crystal  symmetry  case  theory  result  measured
cubic CeOs3  Pm-3m  (210) slab  PBE  work function φ 3.6 eV  -
cubic Sc3PbH  Pm-3m  (211) slab  r2SCAN+rVV10  surface energy γ 1.3 J/m2  -
tetragonal NbPt5Si  P4/mmm  -  r2SCAN  ΔH_f -0.7 eV/atom  -
TlGeF7  P2/m  -  r2SCAN+rVV10  mean atomic volume 13 Å^3/atom  -
orthorhombic CsSnCl3  Pnma  -  r2SCAN+rVV10  mean atomic volume 31 Å^3/atom  CsSnCl3 (Pm-3m): volume = 33.35 Å³/atom (diffraction)
cubic Ti7N8  Fm-3m  -  r2SCAN  ΔH_f -1.8 eV/atom  -
MgSc2Se4 spinel  -  -  r2SCAN+rVV10  net magnetic moment μ 0.0 μB per atom  -
monoclinic BeGa2Br4  P21  (10-1) slab, against: Si  r2SCAN+rVV10  ionization potential (semilocal DFT) 6.00 eV; electron affinity (semilocal DFT) 2.83 eV  -
phosphorus-doped ZnTe with a dopant concentration of 10^19.33 cm⁻³, grown at 800 °C and anion share 0.65  -  -  VASP (PBEsol with hybrid band edges)  decimal logarithm of the hole number density per cubic centimetre 19.33; acceptor ionization energy E_A 0.0447 eV; log10 of the compensating charge concentration in cm⁻³ 16.57; supersaturation expressed as a chemical potential difference 0.353 eV  -
monoclinic NaInTe2O8  P2/c  -  r2SCAN  mean atomic volume 12 Å^3/atom  -
Na3OI  Pm-3m  -  the study of doping limits (r2SCAN+rVV10, against HSE06's band edges)  lowest Fermi level attainable by p-type doping, referenced to the VBM 0.24 eV; depth of the n-type pinning level below the bottom of the conduction band -0.60 eV  -
Sr4PNI2  P2/m  -  r2SCAN+rVV10  mean atomic volume 30 Å^3/atom  -
tetragonal RbNaMoO4  I-4  -  G0W0 with spin-orbit coupling  theoretical band gap E_g 7.8 eV  -
tetragonal BaTm2NiO5  P4/mbm  (201) slab, non-spin-polarized  r2SCAN  surface energy γ 1.7 J/m2  -
cubic Laves phase ThIr2  -  -  PBE  crystallographic density D_x 17.87 g cm⁻³; signed distance to the hull of all other phases (positive above) -28 meV/atom; cohesive energy 7.79 eV/atom; electronic density of states at the Fermi level N(E_F) 1.12 per eV per atom  -
tetragonal NaBaSb  P4/nmm  -  r2SCAN+rVV10  net magnetic moment μ 0.0 μB per atom  -